formula & space group & case & theory & remark & result & lab value \\
\hline
β-Si₃N₄ & P6₃/m & -2.4% uniaxial strain parallel to [11̄00] & PBEsol & - & lattice parameter c 2.920 angstrom; theoretical density 3.211 g/cm^3; mean NN distance 1.729 angstrom; d_min(Si–first shell) 1.721 angstrom; longest Si bond length in the first coordination shell 1.741 angstrom; avg. transverse strain εT 0.681 % & unstrained Si3N4 (β (hP14), P63/m): a = 7.608, c = 2.911 Å; unstrained Si3N4 (β, P63/m): density = 3.1 g/cm³ (ceramic, hot-pressed) \\
tetragonal CaCdHg₆S₈ & P4̄2m & at 4 gigapascals & PBE & - & volumetric change -6.700 % & - \\
tetragonal Zr₂HF & P4̄m2 & - & MACE-MPA-0 (machine-learned potential) & doubtful: it relaxed to a cell whose proportions differ from the given one's by over 8%; without LO-TO splitting & ω_max(Γ) 1197 cm^-1 & - \\
rock-salt CaS & Fm-3m & - & r2SCAN & - & mean atomic volume 23.2 A^3/atom & volume = 23.03 Å³/atom (diffraction) \\
trigonal Al₃NPAs & P3m1 & +0.75% uniaxial strain parallel to [0001] & r2SCAN+D3(BJ) & - & computed band gap 0.00 eV & - \\
tetragonal FeAsP & P4₁2₁2 & - & PBE & - & computed lowest unoccupied minus highest occupied band energy on the Brillouin-zone sampling grid (can exceed the band gap, 0 if smaller than 0.1 eV) 0.00 eV & - \\
BiFeO2S & Pmm2 & - & rev-vdW-DF2 & - & electronic DOS in a window of about ±0.2 eV centered on the Fermi energy 0.505 states/eV per atom; spin polarization near the Fermi level -18.51 %; maximum spin magnetic moment on a single atom 2.752 μ_B & - \\
trigonal CsRbSnF₆ & P3m1 & - & optB88-vdW & doubtful: it includes the strain energy of another functional's geometry & ΔEf -2.95 eV/atom & - \\
MgPdMnO4 & Imma & - & PBE+U & - & magnetic moment 0.00 μB/atom & - \\
trigonal MgCd₃S₂Se₂ & P3m1 & - & HSE06@PBE & - & computed minimum direct energy gap 1.770 eV & - \\
tetragonal RuCuAl₄ & I422 & +1% uniaxial strain parallel to [110] & optB88-vdW & - & mean atomic volume 15.9 A^3/atom & - \\
rhombohedral TiHf₃C₃N & R3m & - & PBE & - & electronic DOS in a window of about ±0.2 eV centered on the Fermi energy 0.144 states/eV per atom & - \\
trigonal MgHgZn₂S₄ & P3m1 & - & MACE-MPA-0 (machine-learned potential) & - & bulk modulus 58 GPa & - \\
WMo2C3 & P-6m2 & +1% uniaxial strain along [1-100] & PET-MAD-S 1.6 (machine-learned potential) & - & mean atomic volume 10.5 A^3/atom & - \\
tetragonal BaSrTi₂O₆ & P4/mmm & -0.75% uniaxial strain parallel to [001] & PBE & - & strain energy Es 0.611 meV per atom; uniaxial stress (tension positive) -1.889 GPa & - \\
orthorhombic Pb₃ZrTi₂O₉ & Pmm2 & (100)-plane biaxial strain: +2%, cell clamped out of plane & r2SCAN & - & strain energy Es 6.754 meV per atom; ⟨σ∥⟩ (tension positive) 4.126 GPa & - \\